| formula | symmetry | system | experiment | method | remark | result |
|---|---|---|---|---|---|---|
| silver dimolybdate | P-1 | (100) in-plane biaxial strain of -1% | unstrained Ag2Mo2O7 (P-1): smallest direct gap 2.71 eV (diffuse reflectance) | DFT (r2SCAN) | - | calculated smallest direct gap 1.769 eV |
| Ga2TeS | P-3m1 | ε_[1-100] = +1.6%, uniaxial | - | rev-vdW-DF2 | - | energy relative to the unstrained cell 1.220 meV/atom; uniaxial stress, positive in tension 1.101 GPa |
| Yb2O2Te | P-3m1 | 3 GPa | - | N12-SX | 4f levels left out | calculated band gap 1.14 eV |
| ZrCr2AlC2 | P6_3/mmc | - | - | r²SCAN+rVV10 | - | density of states within about 0.4 eV of the Fermi level 0.419 states/eV per atom; spin polarisation near the Fermi level 44.29 %; largest spin moment on one atom 1.945 μB |
| HfAu4Zn | F-43m | keeping the HfCu4Zn lattice | - | vdW-DF-C09 | - | density of states within about 0.2 eV of the Fermi level 0.211 states/eV per atom |
| Fe7Ni2 | P-31m | - | - | MEAM (force field) | - | bulk modulus 174 GPa |
| Rb2AuBr7 | I4/mmm | - | - | DFT-PBEsol | - | electron effective mass 0.25 m_e |
| V6Ni3Pt | Amm2 | 12 GPa | - | PET-OMat-S (machine-learned potential) | - | volume 12.0 Å³/atom |
| TiSi3O8 | P2/m | +1.5% biaxial strain in the (001) plane | - | DFT (r2SCAN) | - | volume 8.6 Å³/atom |
| LaMgGa4 | P6/mmm | - | - | DFT (r2SCAN) | - | density 5.991 g/cm³; mean distance to the nearest neighbour 2.790 Å; lattice constant a 4.525 Å; lattice constant c 6.910 Å; mean distance from the La site to its 14 nearest neighbours 3.343 Å |
| BaAgBi | P6_3/mmc | (11-20) in-plane biaxial strain of +3% | unstrained BaAgBi (P63/mmc): volume 32.39 Å³/atom (diffraction) | r²SCAN+D3(BJ) | - | volume 34.0 Å³/atom |
| MnNi2 | C2/m | ε_[010] = +0.75%, uniaxial | - | N12 | - | density of states within about 0.4 eV of the Fermi level 1.206 states/eV per atom; largest spin moment on one atom 2.933 μB |
| theta-Al2Cu | I4/mcm | - | volume 14.96 Å³/atom (diffraction) | DFT (r2SCAN) | - | volume 14.4 Å³/atom |
| D019 Mn3Sn | - | 2 GPa | Mn3Sn (hexagonal, AB-stacked breathing kagome, P63/mmc) at ambient pressure: ordered moment 3 μB (for Mn, neutron diffraction) | DFT (LDA) | - | density of states within about 0.2 eV of the Fermi level 1.040 states/eV per atom; spin polarisation near the Fermi level -34.76 %; largest spin moment on one atom 2.972 μB |
| Al3In3P2N3Sb | Pmm2 | - | - | DFT-PBEsol | - | volume 18.2 Å³/atom |
| Te2SeSO8 | Cm | - | - | mBEEF | - | hole mass (harmonic mean over directions) 3.457 m_e |